First-principles data

Q: What does G0W0@r2SCAN give for Tm2TiO5 (space group Pnma) (start: r²SCAN) (remark: 4f levels left out)?
A: The minimum direct G0W0 band gap (r2SCAN starting point) is 5.97 eV and the minimum direct gap minus fundamental gap from G0W0 on top of r2SCAN is 0.13 eV.

Q: What does G0W0@r2SCAN give for Be$_{2}$GeSiP$_{4}$ (space group I$\bar{4}$) (start: r²SCAN)?
A: The minimum direct G0W0 band gap (r2SCAN starting point) is 2.14 eV and the minimum direct gap minus fundamental gap from G0W0 on top of r2SCAN is 0.32 eV.

As measured, BaSe (Fm-3m) has a smallest direct gap of 3.66 eV (NaCl structure, 2 K, at X).
Task: estimate the G0W0@r2SCAN result for rock-salt BaSe (space group Fm-3m) (start: r²SCAN).
Answer: minimum direct G0W0 band gap (r2SCAN starting point) 3.80 eV and minimum direct gap minus fundamental gap from G0W0 on top of r2SCAN 0.22 eV

Q: What does G0W0@r2SCAN give for MgBeSn$_{2}$As$_{4}$ (space group I$\bar{4}$) (start: r²SCAN)?
A: The minimum direct G0W0 band gap (r2SCAN starting point) is 1.41 eV and the minimum direct gap minus fundamental gap from G0W0 on top of r2SCAN is 0.00 eV.

As measured, Ca2Si (Pnma) has a band gap of 0.9 eV (298 K).
Q: What does G0W0@r2SCAN give for orthorhombic Ca$_{2}$Si (start: r²SCAN)?
A: The minimum direct G0W0 band gap (r2SCAN starting point) is 0.86 eV and the minimum direct gap minus fundamental gap from G0W0 on top of r2SCAN is 0.00 eV.

Task: estimate the G0W0@r2SCAN result for LiSrSb (space group Pnma) (start: r²SCAN).
Answer: minimum direct G0W0 band gap (r2SCAN starting point) 1.66 eV and minimum direct gap minus fundamental gap from G0W0 on top of r2SCAN 0.00 eV

Task: estimate the G0W0@r2SCAN result for defect chalcopyrite ZnGa$_{2}$S$_{4}$ (start: r²SCAN).
Answer: minimum direct G0W0 band gap (r2SCAN starting point) 3.98 eV and minimum direct gap minus fundamental gap from G0W0 on top of r2SCAN 0.00 eV

Task: estimate the G0W0@r2SCAN result for In$_{2}$GeTe (space group I$\bar{4}$2d) (start: r²SCAN).
Answer: minimum direct G0W0 band gap (r2SCAN starting point) 0.31 eV and minimum direct gap minus fundamental gap from G0W0 on top of r2SCAN 0.00 eV

In experiments on CdSe0.8Te0.2 (alloy, P63mc), the band gap is 1.56 eV (film, optical absorption).
Q: What does G0W0@r2SCAN give for Cd$_{5}$TeSe$_{4}$ (space group P3m1) (start: r²SCAN)?
A: The minimum direct G0W0 band gap (r2SCAN starting point) is 1.04 eV and the minimum direct gap minus fundamental gap from G0W0 on top of r2SCAN is 0.00 eV.

Task: estimate the G0W0@r2SCAN result for Ba$_{4}$Nb$_{2}$WO$_{12}$ (space group R3m) (start: r²SCAN).
Answer: minimum direct G0W0 band gap (r2SCAN starting point) 4.55 eV and minimum direct gap minus fundamental gap from G0W0 on top of r2SCAN 0.00 eV

Q: What does G0W0@r2SCAN give for CdSiN$_{2}$ (space group Pna2$_{1}$) (start: r²SCAN)?
A: The minimum direct G0W0 band gap (r2SCAN starting point) is 3.64 eV and the minimum direct gap minus fundamental gap from G0W0 on top of r2SCAN is 0.55 eV.

Q: What does G0W0@r2SCAN give for BaNd$_{2}$S$_{4}$ (space group I$\bar{4}$2d) (remark: 4f levels left out)?
A: The minimum direct G0W0 band gap (r2SCAN starting point) is 3.43 eV and the minimum direct gap minus fundamental gap from G0W0 on top of r2SCAN is 0.15 eV.

Q: What does G0W0@r2SCAN give for BaTb2PdO5 (space group P4/mbm) (remark: 4f levels left out)?
A: The minimum direct G0W0 band gap (r2SCAN starting point) is 4.24 eV and the minimum direct gap minus fundamental gap from G0W0 on top of r2SCAN is 0.11 eV.

Q: What does G0W0@r2SCAN give for Pb$_{2}$Bi$_{2}$Se$_{5}$ (space group P$\bar{3}$m1) (start: r²SCAN)?
A: The minimum direct G0W0 band gap (r2SCAN starting point) is 0.77 eV and the minimum direct gap minus fundamental gap from G0W0 on top of r2SCAN is 0.00 eV.

Task: estimate the G0W0@r2SCAN result for CdIn$_{3}$AsTe$_{4}$ (space group P1) (start: r²SCAN).
Answer: minimum direct G0W0 band gap (r2SCAN starting point) 1.53 eV and minimum direct gap minus fundamental gap from G0W0 on top of r2SCAN 0.00 eV

Q: What does G0W0@r2SCAN give for La$_{3}$InO$_{6}$ (space group Cmc2$_{1}$) (start: r²SCAN)?
A: The minimum direct G0W0 band gap (r2SCAN starting point) is 4.78 eV and the minimum direct gap minus fundamental gap from G0W0 on top of r2SCAN is 0.10 eV.